crystal & space group & system & method & remark & result & measured \\
\hline
Ti₄TeSe₃ & P6̄m2, #187 & - & r2SCAN & doubtful: it includes the strain energy of another functional's geometry & heat of formation -1.06 eV/atom & - \\
RbKBrI & P4/mmm, #123 & (001) in-plane biaxial strain of +3.6%, no out-of-plane cell relaxation & PBE & without LO-TO splitting & top zone-centre optical mode 92 cm^-1 & - \\
Rb2ScAgBr6 & Fm-3m & +4.5% biaxial strain in the (111) plane & optB88-vdW & - & effective mass of electrons 0.54 m_0 & - \\
zinc-blende CdTe & F-43m & - & r2SCAN+D3(BJ) & - & mean atomic volume 34.3 Å³/atom & volume = 34.01 Å³/atom (diffraction) \\
indium gallium aluminum sulfide (In₂GaAlS₆) & P6̄m2, #187 & - & HSE06@PBE & - & computed minimum direct energy gap 1.021 eV & - \\
Zn₅Se₃Te₂ & Imm2, #44 & ε_[001] = +2%, uniaxial & r2SCAN & - & longest Zn–neighbour distance in the first coordination sphere 2.642 Å; average transverse strain -0.689 % & - \\
FeAl & Pm-3m & +2% biaxial strain in the (110) plane, other dimensions held & PBE & - & magnetization M 0.36 μB per atom & - \\
Ni & Fm-3m & - & LDA & - & average DOS within approximately ±0.2 eV of the Fermi level 1.615 states/eV per atom; mean magnitude of the group velocity on the Fermi surface 2.929 10⁵ m/s; spin polarization P close to the Fermi level -78.42 %; Hill shear modulus 114.0 GPa; Young's modulus (Voigt–Reuss–Hill average) 298.6 GPa; elastic stiffness c11 352.6 GPa & shear modulus = 76 GPa (fcc), Young's modulus = 207 GPa (fcc, average), C11 = 246.5 GPa (single crystal, 293 K, adiabatic) \\
NbP & I41md & +2.25% biaxial strain in the (001) plane & PET-OMat-S (machine-learned potential) & - & lowest zone-centre optic mode frequency (negative when imaginary) 173.3 cm^-1 & - \\
indium silver oxide (InAg₇O₄) & C2/m, #12 & under 10 GPa pressure & PBE & - & mean atomic volume 16.2 Å³/atom & - \\
intermetallic TiRuIrAl & P4mm, #99 & ε_[110] = +2%, uniaxial & PBEsol & - & average transverse strain -0.478 % & - \\
SnGe₃S₂Se₂ & Pm, #6 & ε_[010] = -1.2%, uniaxial & rev-vdW-DF2 & - & effective mass of electrons 0.23 m_0 & - \\
WMoTe4 & P-3m1 & - & LDA & - & effective mass of electrons 0.49 m_0 & - \\
lithium niobium osmium oxide (Li₂NbOsO₆) & R3, #146 & under biaxial strain of -2.4% in the (0001) plane & PBEsol & - & average DOS within approximately ±0.2 eV of the Fermi level 0.604 states/eV per atom & - \\
indium aluminum nitride (InAl₂N₃) & Cmc2₁, #36 & ε_[001] = -1.5%, uniaxial & PBEsol & doubtful & m_h* (harmonic average over directions) 0.704 m_0 & - \\
intermetallic BaSc₂Zr & P6̄m2, #187 & - & PET-OMat-S (machine-learned potential) & - & mean atomic volume 29.3 Å³/atom & - \\
GaVS₂Se₂ & P2/m, #10 & [010], [100] shear strain component = +1.8% & PBE+D3(BJ) & - & magnetization M 0.06 μB per atom & - \\
lead vanadium germanide (PbV₃Ge₄) & Amm2, #38 & - & SevenNet-0 (machine-learned potential) & doubtful: it relaxed to a cell whose proportions differ from the given one's by over 8% & lowest zone-centre optic mode frequency (negative when imaginary) -68.91 cm^-1 & - \\
Ge₂NI & - & freestanding sheet & GLLB-SC & - & computed minimum direct energy gap 1.681 eV & - \\
Ga₂AsSb & P4̄m2, #115 & - & LAK & - & computed electronic band gap 0.00 eV & GaAs0.5Sb0.5 (alloy, F-43m): band gap = 0.81 eV \\
cadmium tin oxide (CdSnO₂) & P4/nmm, #129 & under 3 GPa pressure & PET-OMat-S (machine-learned potential) & - & mean atomic volume 19.6 Å³/atom & - \\
copper indium aluminum oxide (Cu₂InAlO₄) & C2/m, #12 & under biaxial strain of +0.5% in the (001) plane & SevenNet-0 (machine-learned potential) & - & mean atomic volume 12.3 Å³/atom & - \\
Sn₃SiO₈ & R3̄, #148 & (0001) in-plane biaxial strain of +2.4%, no out-of-plane cell relaxation & MACE-MPA-0 (machine-learned potential) & - & strain energy 20.18 meV/atom; mean in-plane stress σ_∥ (positive = tensile) 12.13 GPa & - \\
Zn₄TeO₇ & F4̄3m, #216 & - & PBEsol & - & computed electronic band gap 0.00 eV & - \\
TiSi₂ (titanium disilicide) & Fm3̄m, #225 & - & PBE & - & mean atomic volume 17.5 Å³/atom & TiSi2 (Fddd): volume = 14.14 Å³/atom (diffraction) \\
strontium barium hafnium oxide (SrBaHf₂O₆) & P4/mmm, #123 & - & SevenNet-0+D3(BJ) (machine-learned potential) & - & mean atomic volume 14.3 Å³/atom & - \\
Mn₂PBr & R3̄m, #166 & - & PBEsol & not the ground state & mean atomic volume 16.3 Å³/atom & - \\
cadmium bismuth chloride (Cd₂BiCl) & P6̄m2, #187 & - & PBEsol & - & lowest zone-centre optic mode frequency (negative when imaginary) -39.54 cm^-1 & - \\
rutile-type silica & - & - & PBEsol & - & B_0 291 GPa & bulk modulus = 305 GPa (stishovite) \\
diamond cubic Si & Fd-3m & - & PBEsol+SOC & - & mean atomic volume 20.1 Å³/atom & volume = 20.02 Å³/atom (diffraction) \\
MgHgZn2S4 & P3m1 & +1.2% biaxial strain in the (0001) plane & PBE & - & strain energy 1.924 meV/atom; mean in-plane stress σ_∥ (positive = tensile) 1.230 GPa & - \\
NaO (sodium peroxide) & P4/mmm, #123 & - & PBE & - & mean atomic volume 11.0 Å³/atom & NaO (P-62m): volume = 12.40 Å³/atom (diffraction) \\